First-principles data

Nb2W2VC5 (P3m1); rSCAN; atomic volume 10.6 Å^3/atom
rhombohedral CGaOY (No. 166); DFT (r2SCAN); E$_f$ -1.56 eV per atom
diamond (C); PET-OMat-S+D3(BJ) (machine-learned potential); atomic volume 5.6 Å^3/atom; vs lab value: volume 5.67 Å³/atom (293 K, diffraction)
Zr4AgAl3 (I4/mmm); DFT-PBEsol; intrinsic resistivity at 300 K 32.5 μΩ cm
monoclinic Ag$_3$Ba$_2$In (No. 8); OFR2 (remark: doubtful: it includes the strain energy of another functional's geometry); E$_f$ -0.31 eV per atom
tetragonal Ge$_2$LuMnNi (No. 119); hybrid DFT (HSE06); calculated band gap E$_g$ 0.00 eV
cubic FeGeRhRu (No. 216); DFT-PBEsol; average DOS within approximately ±0.2 eV of the Fermi level 0.817 states/eV per atom; ⟨v$_F$⟩ 2.006 10⁵ m/s; spin polarisation of the electronic states near the Fermi level -72.16 %; maximum spin magnetic moment on a single atom 3.060 Bohr magnetons
NaPSSe2 (Immm); DFT-PBEsol; E$_f$ -0.41 eV per atom
orthorhombic Br$_2$Cl$_3$Cs$_2$ISn$_2$ (No. 38); DFT-PBEsol; hole effective mass (harmonic mean over directions) 0.101 mₑ; maximum phonon frequency at Γ (simulation cell) 236.0 cm^-1
RbLiHgF6 (P312); HSEsol; atomic volume 17.0 Å^3/atom
monoclinic Ag$_2$Ca (No. 12); AM05; average DOS within approximately ±0.4 eV of the Fermi level 0.392 states/eV per atom
tetragonal Al$_4$AsNP$_2$ (No. 115); hybrid DFT (HSE06) (remark: without LO-TO splitting); ω$_{max}$(Γ) 533 cm^-1
Mn3Co4Ge2 (P-3m1); DFT (r2SCAN); atomic volume 12.0 Å^3/atom
ZrHfN2 (Pmma); DFT (r2SCAN); ρ 10.44 g/cm3; mean nearest-neighbour (NN) spacing 2.280 Å; a-axis length 5.459 Å; unit cell dimension b 3.164 Å; lattice parameter c 5.481 Å; ⟨d$_{NN}$⟩ (Hf site, 6-fold coordination) 2.280 Å
trigonal MgSeTe$_2$Zn$_2$ (No. 156); PET-OMAD-S (machine-learned potential); lowest ω$_{opt}$(Γ) (< 0 if imaginary) 36.02 cm^-1; average κ$_L$ at 300 K 6.217 W m⁻¹ K⁻¹; lattice thermal conductivity perpendicular to the c axis at 300 K 6.203 W m⁻¹ K⁻¹; c-axis κ$_{lat}$ at 300 K 6.245 W m⁻¹ K⁻¹; isotropic average of the lattice thermal conductivity tensor at 300 K in the absence of isotopic disorder 6.407 W m⁻¹ K⁻¹
trigonal BaF$_6$V$_2$ (No. 162); DFT (r2SCAN) (remark: not the ground state); maximum spin magnetic moment on a single atom 2.437 Bohr magnetons
monoclinic Bi$_4$Hf$_3$Y$_4$Zr (No. 12); DFT-PBEsol; lowest ω$_{opt}$(Γ) (< 0 if imaginary) -28.52 cm^-1
C3S2 (Cmce), at 1 GPa; PET-OMAD-S+D3(BJ) (machine-learned potential) (remark: doubtful: it relaxed to a cell whose proportions differ from the given one's by over 8%; without LO-TO splitting); ω$_{max}$(Γ) 2165 cm^-1
triclinic CuGaSnZr (No. 2); DFT-PBEsol; average DOS within approximately ±0.4 eV of the Fermi level 0.361 states/eV per atom; maximum phonon frequency at Γ (simulation cell) 246.5 cm^-1
monoclinic CaMg$_3$Se$_4$ (No. 8), at 3 GPa; HSEsol; calculated direct gap E$_g$,dir 2.763 eV
tetragonal ordered Sr$_{0.5}$Ca$_{0.5}$F$_2$ (No. 123); hybrid DFT (HSE06) (remark: doubtful: it includes the strain energy of another functional's geometry); mixing energy relative to CaF$_2$ and SrF$_2$ in the Fm-3m structure 15.05 meV per atom
calcite CCaO$_3$ (No. 167), at 7.5 GPa; DFT (LDA); atomic volume 10.8 Å^3/atom; vs lab value: CCaO3 (R-3c) at ambient pressure: volume 12.25 Å³/atom (295 K, diffraction)
cubic Mg$_2$O$_4$Si (No. 227); DFT-PBEsol; E$_f$ -2.88 eV per atom; vs lab value: formation enthalpy -2130 kJ/mol, or -3.15 eV/atom (298.15 K)
monoclinic Ba$_3$S$_6$SrZn$_2$ (No. 8); DFT (r2SCAN); CBM effective mass 0.51 mₑ
orthorhombic OSY (No. 64); hybrid DFT (HSE06) (remark: without LO-TO splitting); ω$_{max}$(Γ) 578 cm^-1
cubic Au$_3$Rh (No. 221); hybrid DFT (HSE06); average DOS within approximately ±0.4 eV of the Fermi level 0.614 states/eV per atom
AlSiO3 (P-31m); AFQMC; cohesive energy of the solid 6.313 eV per atom
monoclinic Br$_4$I$_2$InMgTl (No. 5); DFT-PBEsol; calculated band gap E$_g$ 2.00 eV
monoclinic BiTe$_2$ (No. 12); HSE12s; calculated band gap E$_g$ 0.31 eV
tetragonal Mg$_2$NbPd$_3$ (No. 123), +2% biaxial strain in the (100) plane, other dimensions held; DFT (r2SCAN); average DOS within approximately ±0.2 eV of the Fermi level 0.415 states/eV per atom; mean in-plane stress σ$_∥$ (positive = tensile) 5.403 GPa
tetragonal GeO$_2$, -1% uniaxial strain along [110]; r²SCAN-L; atomic volume 9.4 Å^3/atom; vs lab value: unstrained GeO2 (P42/mnm): volume 9.21 Å³/atom (diffraction)
Ga2NP (R3m), +3% biaxial strain in the (0001) plane; hybrid DFT (HSE06); atomic volume 16.4 Å^3/atom